Calculated properties

Task: estimate the LDA result for Mg₃Y₃ZnSi₂ (space group P6̄2m).
Answer: density of states N(E) averaged over approximately E_F ± 0.2 eV 0.486 states/eV per atom

Q: What does MS2 give for NiGe₃S₄ (space group Pmmm)?
A: The density of states N(E) averaged over approximately E_F ± 0.2 eV is 0.252 states/eV per atom, the spin polarization ratio near the Fermi energy is -34.62 % and the maximum local spin moment is 1.293 μ_B.

Q: What does HSE06 give for Ru7Co (space group Fm-3m) (-0.8% biaxial strain in the (001) plane)?
A: The density of states N(E) averaged over approximately E_F ± 0.2 eV is 0.776 states/eV per atom, the energy difference ΔE with respect to the unstrained lattice is 3.240 meV atom⁻¹ and the mean in-plane stress σ_∥ (positive = tensile) is -5.113 GPa.

Q: What does r2SCAN+SOC give for L10 NiPt (under +4.5% shear between [001] and [100])?
A: The density of states N(E) averaged over approximately E_F ± 0.2 eV is 1.042 states/eV per atom, the maximum local spin moment is 0.885 μ_B and the largest magnitude of the atomic orbital moment μ_L is 0.096 μ_B.
In the lab, unstrained Ni0.5Pt0.5 (alloy, Fm-3m) shows an ordered moment of 0.28 μB (for Ni, magnetic diffuse neutron scattering).

Task: estimate the HSE06 result for CrB-type YGe.
Answer: density of states N(E) averaged over approximately E_F ± 0.2 eV 0.394 states/eV per atom and mean carrier speed at the Fermi energy 6.011 10⁵ m/s

Task: estimate the MS0 result for Ta₆AlGaP (space group P6̄).
Answer: density of states N(E) averaged over approximately E_F ± 0.2 eV 0.517 states/eV per atom

Task: estimate the PBEsol result for TiAu₄ (space group I4/m) (+2% equibiaxial strain in (001), other strain components zero) (remark: doubtful: the average over energy may be far from the value at the Fermi level itself, and can even change the other way).
Answer: density of states N(E) averaged over approximately E_F ± 0.2 eV 0.665 states/eV per atom

Q: What does r2SCAN+SOC give for Y₂RePt₃Si₄ (space group P4̄m2) (+4.5% equibiaxial strain in (001), other strain components zero)?
A: The density of states N(E) averaged over approximately E_F ± 0.2 eV is 0.372 states/eV per atom, the energy difference ΔE with respect to the unstrained lattice is 75.48 meV atom⁻¹ and the mean in-plane stress σ_∥ (positive = tensile) is 14.22 GPa.

Task: estimate the AM05 result for La2Ni3MnSi4 (space group P-4m2).
Answer: density of states N(E) averaged over approximately E_F ± 0.2 eV 0.569 states/eV per atom, spin polarization ratio near the Fermi energy 23.28 % and maximum local spin moment 2.581 μ_B

Task: estimate the SCAN+rVV10 result for YbPd2Pt (space group P4/mmm) (+0.8% biaxial strain in the (001) plane).
Answer: density of states N(E) averaged over approximately E_F ± 0.2 eV 0.857 states/eV per atom, mean carrier speed at the Fermi energy 3.765 10⁵ m/s, energy difference ΔE with respect to the unstrained lattice 1.257 meV atom⁻¹ and mean in-plane stress σ_∥ (positive = tensile) 1.307 GPa

Task: estimate the LDA result for Hf₂TlC (space group P6₃/mmc) (uniaxial strain ε = +3% along [0001]).
Answer: density of states N(E) averaged over approximately E_F ± 0.2 eV 0.249 states/eV per atom

Task: estimate the HSE06 result for rock-salt YSe (space group Fm-3m) (-1.6% uniaxial strain along [001]).
Answer: density of states N(E) averaged over approximately E_F ± 0.2 eV 0.437 states/eV per atom, mean carrier speed at the Fermi energy 9.502 10⁵ m/s, energy difference ΔE with respect to the unstrained lattice 3.840 meV atom⁻¹ and uniaxial stress σ (positive in tension) -3.488 GPa